Calculated properties

Crystal  Space group  System  observed  Functional  Remark  Result
hexagonal PbCsCO3F  P-6m2, #187  +1.5% biaxial strain parallel to (0001)  unstrained PbCsCO3F (P-6m2): highest zone-centre phonon 1407 cm⁻¹ (vibrational spectroscopy)  PET-OMat-S (machine-learned potential)  without LO-TO splitting  highest optical phonon frequency at Γ 1378 cm⁻¹
cubic InPd3  Pm-3m, #221  -1.5% biaxial strain parallel to (111)  -  OFR2  -  volume per atom 15.5 Å³ per atom
cubic BiCdNa  F-43m, #216  -  -  HSEsol  -  calculated band gap 0.00 eV
rhombohedral W2TaN3  R32, #155  -  -  GGA-PBEsol  -  bulk modulus B0 393 GPa
hexagonal ZrGe  P6_3/mmc, #194  -  -  SevenNet-0 (machine-learned potential)  doubtful: it relaxed to a cell whose proportions differ from the given one's by over 8%  formation enthalpy -0.72 eV/atom
monoclinic Sr2LiNa3O4  Cm, #8  -2% biaxial strain parallel to (100)  -  r2SCAN+D3(BJ)-ATM  -  relative permittivity εr (electronic contribution, averaged over directions) 3.113; mean long-wavelength refractive index 1.764
Sc2ZnO4  R3m  -  -  GGA-PBEsol  -  static εr 21.2
KAlSbH  R3m  +2% biaxial strain in the (0001) plane  -  PET-OMat-S (machine-learned potential)  -  volume per atom 27.6 Å³ per atom